According to r2SCAN, trigonal Hg3Zn5S7Se [P3m1] has a softest optical mode frequency at q = 0 (negative if unstable) of 16.39 cm⁻¹, a κ_lat ⊥ c at 300 K of 1.615 W m-1 K-1, a c-axis phonon thermal conductivity κph at T = 300 K of 0.456 W m-1 K-1 and a mean κ_lat of the monoisotopic crystal at T = 300 K of 1.255 W m-1 K-1. According to PBEsol+SOC, tetragonal TaGa2Al [I-4m2] has a DOS near EF (about ±0.2 eV) of 0.148 states/eV per atom. At the HSE06 level, orthorhombic GaTaO4 [Cmmm] (+3% uniaxial strain along [010], other dimensions held) shows a computed smallest valence-to-conduction band gap at the same k-point of 3.714 eV, a strain energy per atom of 7.014 meV per atom and a uniaxial stress σ (positive in tension) of 6.673 GPa. At the SCAN level, tetragonal NbAu4 [I4/m] (-0.8% uniaxial strain along [001]) shows a DOS near EF (about ±0.2 eV) of 0.833 states/eV per atom. At the N12 level, tetragonal MgGeBi2 [I-42d] shows an elastic stiffness coefficient c44 of 16.61 GPa, a Hill-averaged Poisson ratio of 0.341, an isotropic aggregate VP of 2.839 km s⁻¹, a speed of sound (shear waves, polycrystal) of 1.396 km s⁻¹ and a θD from elastic constants of 143.3 K. At the HSE06 level, orthorhombic SrO2 [Pna2_1] shows a cell volume per atom of 14.9 Å3/atom. In the lab, SrO2 (I4/mmm) shows a volume of 13.76 Å³/atom (diffraction). At the r2SCAN level, tetragonal Sr3Sc2O5S [P4/mmm] shows a cell volume per atom of 16.2 Å3/atom. At the PBEsol level, rhombohedral Ge9Sn5 [R3m] (remark: without LO-TO splitting) shows a highest optical phonon frequency at Γ of 260 cm⁻¹. According to PBEsol, monoclinic Ca3La2 [C2/m] has an a-axis length of 6.494 Å, a b of 3.748 Å, a c of 15.74 Å, a density of 3.486 g/cm^3, a mean nearest-neighbour distance of 3.680 Å and a mean Ca–neighbor distance (12 nearest neighbors) of 3.801 Å. At the BEEF-vdW level, Cd3STe2 [Imm2] shows a formation energy per atom of -0.51 eV/atom. According to mBEEF, monoclinic CaS2 [C2/c] has a computed E_gap of 1.91 eV. At the HSE06 level, tetragonal CsRbGeBr4 [I4mm] (-2% biaxial strain in the (110) plane) shows a computed E_gap of 1.62 eV.